Computed values

With DFT-PBEsol, we obtain for rhombohedral RuGaCl$_{6}$ (R$\bar{3}$) (-1.5% equibiaxial strain in (0001)) an average DOS within approximately ±0.2 eV of the Fermi level of 0.559 states/eV per atom, a spin polarisation in the vicinity of the Fermi level of -57.20 %, a maximum site-projected spin moment of 0.610 μ_B, a strain energy E$_{s}$ of 1.997 meV/atom and a mean in-plane stress (negative in compression) of -1.092 GPa.
Calculations on tetragonal TiTa$_{4}$Cr$_{5}$ (P4/mmm) with DFT-r2SCAN yield an average DOS within approximately ±0.2 eV of the Fermi level of 1.194 states/eV per atom.
Calculations on La5Ge4 (C2/m) with DFT-r2SCAN yield an average DOS within approximately ±0.2 eV of the Fermi level of 0.615 states/eV per atom.
Calculations on hexagonal Sc$_{6}$RuSe$_{2}$ (P$\bar{6}$2m) with DFT-HSE06 yield an average DOS within approximately ±0.2 eV of the Fermi level of 0.554 states/eV per atom.
Calculations on 1T-Nb$_{2}$CS$_{2}$ (shear strain of +1.5% between the [1$\bar{1}$00] and [0001] directions) with optB88-vdW yield an average DOS within approximately ±0.2 eV of the Fermi level of 0.306 states/eV per atom.
Calculations on cubic TiSb (P2$_{1}$3) with optB88-vdW yield an average DOS within approximately ±0.2 eV of the Fermi level of 0.553 states/eV per atom.
Calculations on Ti2SnSSe5 (P3m1) with rev-vdW-DF2 yield an average DOS within approximately ±0.2 eV of the Fermi level of 0.277 states/eV per atom.
With WC, we obtain for orthorhombic Ti$_{3}$Rh$_{2}$Cu$_{2}$Al (Pmm2) an average DOS within approximately ±0.2 eV of the Fermi level of 0.908 states/eV per atom.
Calculations on hexagonal Co$_{5}$Al (P$\bar{6}$2m) with DFT-PBEsol yield an average DOS within approximately ±0.2 eV of the Fermi level of 1.277 states/eV per atom, a spin polarisation in the vicinity of the Fermi level of -63.32 %, a Voigt–Reuss–Hill shear modulus of 82.77 GPa, an aggregate Young's modulus Y (VRH) of 219.8 GPa, a second-order elastic constant C$_{11}$ of 333.1 GPa and a second-order elastic constant C$_{12}$ of 189.6 GPa.
With DFT-PBEsol, we obtain for tetragonal NbPt$_{8}$ (I4/mmm) an average DOS within approximately ±0.2 eV of the Fermi level of 0.875 states/eV per atom.
With DFT-r2SCAN, we obtain for orthorhombic ordered Zr$_{1.5}$Ti$_{0.5}$NbGe$_{2}$ (Amm2) an average DOS within approximately ±0.2 eV of the Fermi level of 0.442 states/eV per atom.
Calculations on cubic IrCu (Pm$\bar{3}$m) with DFT-PBEsol yield an average DOS within approximately ±0.2 eV of the Fermi level of 1.491 states/eV per atom, an average Fermi velocity of 3.367 10⁵ m/s, a spin polarisation in the vicinity of the Fermi level of -1.40 %, a Voigt–Reuss–Hill shear modulus of 60.68 GPa, an aggregate Young's modulus Y (VRH) of 169.3 GPa and a second-order elastic constant C$_{11}$ of 281.9 GPa.
With DFT-PBEsol, we obtain for tetragonal Ca$_{2}$IrZnC (P4/mmm) (under 10 GPa) an average DOS within approximately ±0.2 eV of the Fermi level of 0.448 states/eV per atom.
With DFT-PBEsol, we obtain for tetragonal Ba$_{2}$MnMoO$_{6}$ (I4/m) (cell parameters taken from Sr$_{2}$MnMoO$_{6}$) (remark: doubtful) an average DOS within approximately ±0.2 eV of the Fermi level of 0.295 states/eV per atom, a spin polarisation in the vicinity of the Fermi level of -60.28 % and a maximum site-projected spin moment of 1.740 μ_B. When unstrained Ba2MnMoO6 (cubic rock-salt-ordered double perovskite, Fm-3m) is measured, the ordered moment is 4.04 μB (powder, for Mn, neutron diffraction).
Calculations on monoclinic MnPt$_{2}$Co$_{3}$ (C2/m) (ε_[010] = -0.75%, uniaxial) with DFT-HSE06 (remark: doubtful: the cell isn't fully relaxed) yield an average DOS within approximately ±0.2 eV of the Fermi level of 0.350 states/eV per atom, a spin polarisation in the vicinity of the Fermi level of -44.64 %, a maximum site-projected spin moment of 4.175 μ_B, a strain energy E$_{s}$ of 2.328 meV/atom and a tension-positive uniaxial stress of -3.406 GPa.
With DFT-HSE06, we obtain for CaOsCoC2 (I-4m2) an average DOS within approximately ±0.2 eV of the Fermi level of 0.243 states/eV per atom, a Voigt–Reuss–Hill shear modulus of 47.87 GPa, an aggregate Young's modulus Y (VRH) of 128.7 GPa, a second-order elastic constant C$_{11}$ of 342.6 GPa, a second-order elastic constant C$_{12}$ of 162.5 GPa and a second-order elastic constant C$_{13}$ of 39.68 GPa.
With PBEsol+SOC, we obtain for cubic NbMoRuCo (F$\bar{4}$3m) an average DOS within approximately ±0.2 eV of the Fermi level of 1.573 states/eV per atom, a maximum site-projected spin moment of 0.483 μ_B and a largest single-atom μ$_{orb}$ (magnitude) of 0.042 μ_B.
With DFT (LDA), we obtain for monoclinic Zr$_{2}$Ti$_{2}$Ge$_{3}$ (C2/m) an average DOS within approximately ±0.2 eV of the Fermi level of 0.658 states/eV per atom.
With DFT-PBEsol, we obtain for orthorhombic NbPt$_{2}$ (Immm) an average DOS within approximately ±0.2 eV of the Fermi level of 0.531 states/eV per atom and an average Fermi velocity of 6.276 10⁵ m/s.
With DFT-PBEsol, we obtain for monoclinic BeSn$_{2}$ZnTe$_{4}$ (C2/m) (-3% equibiaxial strain in (001)) an average DOS within approximately ±0.2 eV of the Fermi level of 0.290 states/eV per atom, a strain energy E$_{s}$ of 11.92 meV/atom and a mean in-plane stress (negative in compression) of -2.593 GPa.
Calculations on hexagonal HfPo (P6$_{3}$/mmc) with LDA (VWN)+SOC yield an average DOS within approximately ±0.2 eV of the Fermi level of 0.611 states/eV per atom and an average Fermi velocity of 2.273 10⁵ m/s.
Calculations on rhombohedral Hf$_{2}$InN (R$\bar{3}$m) (ε_[11$\bar{2}$0] = -1%, uniaxial) with DFT-r2SCAN yield an average DOS within approximately ±0.2 eV of the Fermi level of 0.345 states/eV per atom, a strain energy E$_{s}$ of 1.310 meV/atom and a tension-positive uniaxial stress of -2.531 GPa.
Calculations on hexagonal HfScAl (P6$_{3}$/mmc) with TPSS yield an average DOS within approximately ±0.2 eV of the Fermi level of 1.513 states/eV per atom.
With DFT (LDA), we obtain for monoclinic SnSeTe (C2/m) (+1% equibiaxial strain in (100)) (remark: doubtful: the average over energy may be far from the value at the Fermi level itself, and can even change the other way) an average DOS within approximately ±0.2 eV of the Fermi level of 0.425 states/eV per atom.
Calculations on trigonal NbTiMoS$_{6}$ (P3m1) (+2% biaxial strain parallel to (0001), zero out-of-plane strain) with r²SCAN+D3(BJ) (remark: doubtful: the average over energy may be far from the value at the Fermi level itself, and can even change the other way) yield an average DOS within approximately ±0.2 eV of the Fermi level of 0.482 states/eV per atom.
Calculations on hexagonal CaCuOS (P6$_{3}$mc) with DFT-PBEsol yield an average DOS within approximately ±0.2 eV of the Fermi level of 0.746 states/eV per atom, a Voigt–Reuss–Hill shear modulus of 26.58 GPa, an aggregate Young's modulus Y (VRH) of 71.70 GPa, a second-order elastic constant C$_{11}$ of 129.2 GPa, a second-order elastic constant C$_{12}$ of 72.13 GPa and a second-order elastic constant C$_{13}$ of 59.74 GPa.
Calculations on rhombohedral Ag$_{2}$O (R$\bar{3}$m) with vdW-DF2 yield an average DOS within approximately ±0.2 eV of the Fermi level of 0.780 states/eV per atom.
With DFT-HSE06, we obtain for tetragonal CuNi$_{5}$Al$_{2}$ (I4/mmm) an average DOS within approximately ±0.2 eV of the Fermi level of 0.464 states/eV per atom.
With DFT-HSE06, we obtain for tetragonal PdCu$_{2}$Ag (P4/mmm) an average DOS within approximately ±0.2 eV of the Fermi level of 0.217 states/eV per atom, an average Fermi velocity of 10.23 10⁵ m/s, a Voigt–Reuss–Hill shear modulus of 36.53 GPa, an aggregate Young's modulus Y (VRH) of 99.99 GPa, a second-order elastic constant C$_{11}$ of 182.2 GPa and a second-order elastic constant C$_{12}$ of 82.50 GPa.
Calculations on monoclinic Cu$_{3}$Pd$_{3}$In$_{2}$SnSb (Pm) (+1.5% biaxial strain parallel to (001), zero out-of-plane strain) with BEEF-vdW yield an average DOS within approximately ±0.2 eV of the Fermi level of 0.301 states/eV per atom.
With MS-PBEl, we obtain for trigonal In$_{4}$N$_{2}$PAs (P3m1) an average DOS within approximately ±0.2 eV of the Fermi level of 0.115 states/eV per atom.
With DFT-HSE06, we obtain for tetragonal Pt$_{3}$Ni$_{5}$ (I$\bar{4}$m2) (remark: doubtful: the cell isn't fully relaxed) an average DOS within approximately ±0.2 eV of the Fermi level of 0.364 states/eV per atom, a spin polarisation in the vicinity of the Fermi level of -40.94 % and a maximum site-projected spin moment of 1.187 μ_B.